First-principles data

GGA-PBE predicts that orthorhombic LaBa$_2$NbO$_6$ (space group #38) has an atomic volume of 18 Å3/atom. In the lab, LaBa2NbO6 (C2/m) shows a volume of 16.10 Å³/atom (diffraction).